First-principles data

According to DFT (PBEsol), tetragonal RuCu3Ga5 (I-4m2) has a V/N of 15.4 Å³/atom.
At the r2SCAN meta-GGA level, a two-dimensional structure of dipotassium monoxide (K2O) shows an electron affinity (EA) of 0.92 eV.
As measured, RhSn2 (I4/mcm) has a volume of 19.37 Å³/atom (diffraction). According to DFT (PBEsol), RhSn2 (I4/mcm) has a V/N of 19.4 Å³/atom.
According to SG4, orthorhombic Cu2GeS2Te (Imm2) (remark: without LO-TO splitting) has an ω_max(Γ) of 368 cm^-1.
At the r2SCAN meta-GGA level, trigonal In6NP4As (P3m1) shows a V/N of 24.4 Å³/atom.
According to PBE0@PBE, KH2PO3Te (Cm) has a calculated direct gap Eg,dir of 4.913 eV.
According to SevenNet-l3i5 (machine-learned potential), tetragonal Na2GaBO4 (I-4) has a wavenumber of the lowest-lying optical phonon at the Brillouin zone centre (negative if imaginary) of 121.5 cm^-1.
At the DFT (PBEsol) level, cubic FeCo3N (Pm-3m) (uniaxial strain ε = +1.2% along [110]) shows a calculated energy gap of 0.00 eV.
According to r2SCAN meta-GGA, FeCo3Ni12 (P4/mmm) has a net magnetic moment μ of 1.08 μB per atom.
According to DFT-LDA, hexagonal NbMoSeTe3 (P-6m2) (remark: doubtful: it includes the strain energy of another functional's geometry) has a formation energy per atom of -0.47 eV/atom.
According to HSE06 hybrid DFT, tetragonal Mn2CuPdNi2 (P4/mmm) (under 4 GPa pressure) has a V/N of 12.9 Å³/atom.
At the SevenNet-0 (machine-learned potential) level, orthorhombic Pb2HgSnS4 (Pmm2) shows a formation energy per atom of -0.35 eV/atom.
At the WC level, Al2TaC2 (Immm) (at 3 GPa) shows an average DOS within approximately ±0.2 eV of the Fermi level of 0.414 states/eV per atom.
According to PET-OMat-S (machine-learned potential), hexagonal GdAuGe (P6_3/mmc) (remark: without LO-TO splitting) has an ω_max(Γ) of 204 cm^-1.
At the HSE06 hybrid DFT level, AgC5N6H3 (P21/c) (+2.4% uniaxial strain along [001], other dimensions held) shows a calculated energy gap of 2.89 eV.
At the OFR2 level, trigonal AlB2N2As (P3m1) shows an average DOS within approximately ±0.2 eV of the Fermi level of 0.023 states/eV per atom.
According to PET-OMat-S (machine-learned potential), tetragonal Ti4FeRh (P4/mmm) (uniaxial strain ε = -0.5% along [110]) has a V/N of 14.8 Å³/atom.
According to DFT (PBEsol), monoclinic Ni3CuSn3 (Cm) has a formation energy per atom of -0.14 eV/atom.
According to SevenNet-l3i5 (machine-learned potential), tetragonal ZrV3 (P4/nmm) has a V/N of 15.8 Å³/atom.
At the AM05 level, monoclinic Y2Mn2Ga2B (C2/m) shows an average DOS within approximately ±0.2 eV of the Fermi level of 0.638 states/eV per atom.
According to MACE-MPA-0 (machine-learned potential), tetragonal HfCo4Al5 (P4/mmm) has a wavenumber of the lowest-lying optical phonon at the Brillouin zone centre (negative if imaginary) of 77.37 cm^-1.
At the DFT (PBEsol) level, rhombohedral Ga2Al2N3P (R3m) shows an average DOS within approximately ±0.2 eV of the Fermi level of 0.118 states/eV per atom.
At the r2SCAN meta-GGA level, tetragonal LaFeIrSi2 (I-4m2) shows an average DOS within approximately ±0.2 eV of the Fermi level of 0.491 states/eV per atom.
According to rVV10, trigonal Hf2TaVS8 (P3m1) (lattice parameters set to Hf2TaZrS8 values) has a spin polarization around the Fermi energy of 50.82 % and a maximum local spin moment of 1.210 μ_B.
According to PET-MAD-S 1.6 (machine-learned potential), tetragonal Ag8In (I4/mmm) has a compression modulus of 83 GPa.
According to LDA+SOC, tetragonal ZrVMoGa4 (I-4m2) has a calculated energy gap of 0.00 eV.
At the DFT (PBEsol) level, triclinic Li2AlGaSSe3 (P1) shows an average electron effective mass of 0.28 m₀.
According to DFT (PBEsol), Ga3PBi2 (P4/mmm) has a formation energy per atom of 0.11 eV/atom.
At the rVV10 level, triclinic C28H14Br2N4 (P-1) shows a compression modulus of 15 GPa.
At the HSE06 hybrid DFT level, orthorhombic BaNi2Ga5 (Immm) shows a V/N of 18.2 Å³/atom.
At the AM05 level, orthorhombic SrAuSn2 (Cmcm) (remark: doubtful: it includes the strain energy of another functional's geometry) shows a formation energy per atom of -0.56 eV/atom.
At the OFR2 level, Heusler MnRh2Si shows a net magnetic moment μ of 1.20 μB per atom.